Computed values

crystal, symmetry, case, method, volume [Å³ per atom], measured
PrPd2Ga, "Pnma, no. 62", -, r2SCAN, 19, -
BaCuTeF, P4/nmm, no spin, HSE06, 23, -
YScZn, "P4/nmm, no. 129", -, r²SCAN+rVV10, 23, -
RbScO2, "P6_3/mmc, no. 194", -, r2SCAN, 15, volume 14.63 Å³/atom (diffraction)
Sr2Cu2ZnO2S2, "I4/mmm, no. 139", -, r²SCAN+rVV10, 16, -
TaPt2, "Cmcm, no. 63", -, r2SCAN, 16, volume 15.90 Å³/atom (diffraction)
Pd5Au3, "Cmmm, no. 65", -, r2SCAN, 16, -
Sb4AsSe7, P-3m1, -, rev-vdW-DF2, 26, -